Formula & Symmetry & Case & Method & Result & measured \\
\hline
argutite (germanium dioxide) & - & - & r²SCAN+rVV10 & average volume per atom 9.2 A^3/atom & volume 9.26 Å³/atom (diffraction) \\
SnP$_{2}$S$_{6}$ & R3, #146 & - & HSE06 & calculated band gap 2.16 eV & band gap 2.3 eV (layered rhombohedral R3, single crystal, UV-Vis-NIR transmission) \\
Ba$_{3}$GeSi$_{2}$O$_{9}$ & Cm, #8 & - & r²SCAN & modulus of elasticity in shear 29 GPa; modulus of elasticity 75 GPa & - \\
Ba$_{3}$Yb$_{2}$O$_{5}$Br & P4/mmm, #123 & - & r²SCAN+rVV10 & density 6.72 g/cc; signed distance to the hull of all other phases (positive above) -25 meV atom⁻¹; cohesive energy (E$_{coh}$) 5.55 eV atom⁻¹; DOS at E$_{F}$ 0.87 per eV per atom & - \\
intermetallic LuAuIn & P$\bar{6}$2m, #189 & spin-paired calculation & r²SCAN & modulus of elasticity in shear 45 GPa; modulus of elasticity 117 GPa & - \\
NiC$_{4}$N$_{3}$ & Fmmm, #69 & - & r²SCAN+rVV10 & density 2.37 g/cc; signed distance to the hull of all other phases (positive above) 502 meV atom⁻¹; cohesive energy (E$_{coh}$) 5.78 eV atom⁻¹ & - \\
AgInAl$_{2}$Te$_{5}$ (silver indium aluminum telluride) & P1, #1 & - & HSE06 & average volume per atom 32.9 A^3/atom & - \\
Ti2Ga & P63/mmc & - & r²SCAN & maximum local magnetic moment 1.05 μB; saturation magnetisation μ_0M_s 0.18 T; spin polarization ratio at the Fermi energy (absolute value) 24 %; min(E$_{non}$-FM) − E$_{FM}$ 36 meV per magnetic atom & - \\
K$_{2}$HfI$_{6}$ (potassium hafnium iodide) & C2/m, #12 & - & r²SCAN+rVV10 & density 4.62 g/cc; signed distance to the hull of all other phases (positive above) 16 meV atom⁻¹; cohesive energy (E$_{coh}$) 3.26 eV atom⁻¹ & - \\
rubidium copper trichloride & C2/c, #15 & - & r²SCAN & transport spin polarization for the optimal current direction 0.0 %; max. AM spin splitting 0.00 eV; mean altermagnetic band splitting 0.000 eV; energy gain of the most stable altermagnetic configuration over the lowest non-altermagnetic one -6.8 meV per magnetic atom & - \\
Ag2Fe2SeS3 & P21 & - & r²SCAN & average volume per atom 21.6 A^3/atom & - \\
Cs$_{2}$Mg$_{3}$Nb$_{2}$S$_{9}$ (cesium magnesium niobium sulfide) & P1, #1 & - & r²SCAN & E$_{f}$ -1.38 eV atom⁻¹ & - \\